First-principles data

PBEsol+D3 predicts that Ag2SiS3 [No. 9] has a heat of formation of -0.4 eV atom⁻¹.
HSE06 gives In5N2PSb2 [No. 44] a heat of formation of 0.1 eV atom⁻¹.
PET-OMat-S (machine-learned potential) predicts that Zr2MnFeRu4 [No. 139] has a heat of formation of -0.2 eV atom⁻¹.
r2SCAN gives Ti2TaNbC4 [Pmmm] a heat of formation of -0.9 eV atom⁻¹.
r2SCAN predicts that Hf2NbSn [P4/mmm] has a heat of formation of -0.3 eV atom⁻¹.
RPA@r2SCAN gives NbWV2Ge2 [P4mm] a heat of formation of -0.2 eV atom⁻¹.
PBEsol gives ordered Ga0.2Al0.8Sb [No. 160] a heat of formation of -0.1 eV atom⁻¹.
rSCAN gives NbIrGe [No. 187] a heat of formation of -0.6 eV atom⁻¹.
r2SCAN gives Ge5S3Te2 [C2/m] a heat of formation of -0.1 eV atom⁻¹.
r2SCAN+D3(BJ) predicts that AgC2N3 [Cmcm] (remark: doubtful) has a heat of formation of 0.3 eV atom⁻¹.
r2SCAN gives Mg4Mn3RuAl4 [No. 71] (remark: doubtful) a heat of formation of 0.0 eV atom⁻¹.
MACE-MPA-0 (machine-learned potential) predicts that Pd7Ir [No. 225] has a heat of formation of 0.1 eV atom⁻¹.
PET-OMat-S (machine-learned potential) gives Ga3AlSeTe5 [Cm] a heat of formation of -0.4 eV atom⁻¹.
r2SCAN predicts that KTaN2 [No. 122] has a heat of formation of -1.1 eV atom⁻¹.
SevenNet-l3i5 (machine-learned potential) gives Sr3Y4O9 [No. 146] a heat of formation of -3.2 eV atom⁻¹.
PBEsol gives Ti2TaCd [No. 225] a heat of formation of 0.1 eV atom⁻¹.
RPA@PBEsol predicts that Ru2Ir [P-6m2] (remark: doubtful: it includes the strain energy of another functional's geometry) has a heat of formation of -0.1 eV atom⁻¹.
LDA gives TlAgTe [No. 187] a heat of formation of -0.1 eV atom⁻¹. Experimentally, TlAgTe (Pnma) has a formation enthalpy of -63.59 kJ/mol (298 K, EMF).
HSE06 gives Al3Au2Zn [No. 123] (remark: doubtful: it includes the strain energy of another functional's geometry) a heat of formation of -0.2 eV atom⁻¹.
PBEsol gives half-Heusler TaIrGe a heat of formation of -0.6 eV atom⁻¹.
PBEsol gives CaMgTl2Br5Cl [P1] a heat of formation of -1.5 eV atom⁻¹.
BEEF-vdW gives Ba2Ni3Ga [No. 25] a heat of formation of -0.2 eV atom⁻¹.
optB88-vdW gives AlB2-type ScZn2 (remark: doubtful: it includes the strain energy of another functional's geometry) a heat of formation of -0.4 eV atom⁻¹.
rev-vdW-DF2 gives Cs2Y2S3Te [No. 156] (remark: doubtful: it includes the strain energy of another functional's geometry) a heat of formation of -1.9 eV atom⁻¹.